{"formula": "Ca3MnN3", "sg": "P63/m", "xc": "DFT-r2SCAN", "formation energy per atom [eV/atom]": -1.02}
{"formula": "orthorhombic Ca₂(AsO₄)Cl", "sg": "No. 57", "xc": "DFT-r2SCAN", "magnetization M [Bohr magnetons per atom]": 0.00}
{"formula": "RhIrTe4", "sg": "P-3m1", "xc": "DFT-r2SCAN", "cell volume per atom [Å³/atom]": 24.8}
{"formula": "trigonal CaSn₂", "sg": "No. 164", "xc": "DFT-r2SCAN", "cell volume per atom [Å³/atom]": 30.4}
{"formula": "ZrMoI2Br4", "sg": "C2/m", "xc": "r2SCAN+U+rVV10", "computed energy band gap [eV]": 0.62}
{"formula": "trigonal LiH₆AsO₆", "sg": "No. 159", "xc": "DFT-PBEsol", "D_calc [g/cm³]": 3.03}
{"formula": "KHgAs", "sg": "P63/mmc", "xc": "HSEsol", "computed energy band gap [eV]": 0.00, "measured": "band gap 0.14 eV (single crystal, thermal activation fit of resistivity)"}
{"formula": "Pb4Cu3TcO12", "sg": "R3", "xc": "DFT-r2SCAN", "formation energy per atom [eV/atom]": -1.01}
{"formula": "SrMgSi", "sg": "P4/nmm", "xc": "DFT-PBE", "formation energy per atom [eV/atom]": -0.41}
{"formula": "hexagonal Sr₂BN₂(N₃)", "sg": "No. 187", "xc": "DFT-r2SCAN", "D_calc [g/cm³]": 2.93, "energy above the lowest-energy combination of other phases [meV per atom]": 42, "cohesive energy [eV/atom]": 5.02}
{"formula": "Nd2Zn4Sb2As3", "sg": "R-3m", "xc": "DFT-r2SCAN", "formation energy per atom [eV/atom]": -0.71}
{"formula": "Ruddlesden-Popper Ba2SnO4", "sg": "I4/mmm", "xc": "G0W0 with the Bethe-Salpeter equation (from r2SCAN)", "remark": "estimated for the indirect exciton, with the direct one at 4.81 eV", "computed optical gap E_opt from G_0W_0 plus the Bethe-Salpeter equation [eV]": 4.43}
{"formula": "monoclinic Na₂CuFe₃O₈", "sg": "No. 6", "xc": "DFT-r2SCAN", "remark": "the magnetic order is undecided", "magnetization M [Bohr magnetons per atom]": 0.00}
{"formula": "monoclinic NaNiO₂", "sg": "No. 14", "xc": "r2SCAN+U", "computed energy band gap [eV]": 0.63}
{"formula": "cubic CsTlCd₂Br₆", "sg": "No. 225", "xc": "HSEsol", "magnetization M [Bohr magnetons per atom]": 0.00}
{"formula": "W4FeNiB4", "sg": "P4/mnc", "xc": "DFT-r2SCAN", "magnetization M [Bohr magnetons per atom]": 0.00}
{"formula": "orthorhombic LuHfTaO₆", "sg": "No. 33", "xc": "DFT-r2SCAN", "formation energy per atom [eV/atom]": -3.59}
{"formula": "monoclinic TlHgO₂Cl", "sg": "No. 12", "xc": "DFT-HSE06", "magnetization M [Bohr magnetons per atom]": 0.00}
{"formula": "Zr₂InC MAX phase", "xc": "DFT-r2SCAN", "cell volume per atom [Å³/atom]": 18.4}
{"formula": "orthorhombic NaAgF₃", "sg": "No. 62", "xc": "DFT-r2SCAN", "cell volume per atom [Å³/atom]": 13.8}
{"formula": "orthorhombic TlGaO₂", "sg": "No. 19", "xc": "DFT-HSE06", "computed energy band gap [eV]": 3.71}
{"formula": "K6AsI3", "sg": "R3", "xc": "DFT-PBE", "D_calc [g/cm³]": 2.16, "energy above the lowest-energy combination of other phases [meV per atom]": 50, "cohesive energy [eV/atom]": 2.20}
{"formula": "trigonal NiMnTe₂", "sg": "No. 164", "xc": "DFT-r2SCAN", "formation energy per atom [eV/atom]": -0.32}
{"formula": "CaLuAlO4", "sg": "Aem2", "xc": "DFT-r2SCAN", "D_calc [g/cm³]": 6.57, "energy above the lowest-energy combination of other phases [meV per atom]": 36, "cohesive energy [eV/atom]": 6.52}
{"formula": "orthorhombic Ba₂CdP₂", "sg": "No. 36", "xc": "DFT-r2SCAN", "high-frequency dielectric constant ε_∞ (r2SCAN)": 8.74}
{"formula": "Cd2VO3(PO4)", "sg": "P21", "xc": "r2SCAN+U", "bulk modulus B_0 [GPa]": 50}
{"formula": "tetragonal Co₂PdF₆", "sg": "No. 136", "xc": "r2SCAN+U", "maximum local magnetic moment [Bohr magnetons]": 2.63, "μ_0M_s [T]": 0.00, "min(E_non-FM) − E_FM [meV per magnetic atom]": -23}
{"formula": "orthorhombic LiVSiO₅", "sg": "No. 67", "xc": "r2SCAN+U", "formation energy per atom [eV/atom]": -2.62}
{"formula": "tetragonal K₂AlH₅", "sg": "No. 123", "xc": "DFT-r2SCAN", "D_calc [g/cm³]": 1.49, "energy above the lowest-energy combination of other phases [meV per atom]": -26, "cohesive energy [eV/atom]": 2.44}
{"formula": "tetragonal Ba₂Al₅Si₃", "sg": "No. 99", "case": "spin-unpolarized", "xc": "DFT-r2SCAN", "cell volume per atom [Å³/atom]": 22.7}
{"formula": "tetragonal MnNbO₄", "sg": "No. 109", "xc": "DFT-r2SCAN", "cell volume per atom [Å³/atom]": 11.1}
{"formula": "monoclinic Tl₂Hg₃S₄", "sg": "No. 15", "xc": "r2SCAN+rVV10", "shear modulus [GPa]": 12, "tensile modulus [GPa]": 33}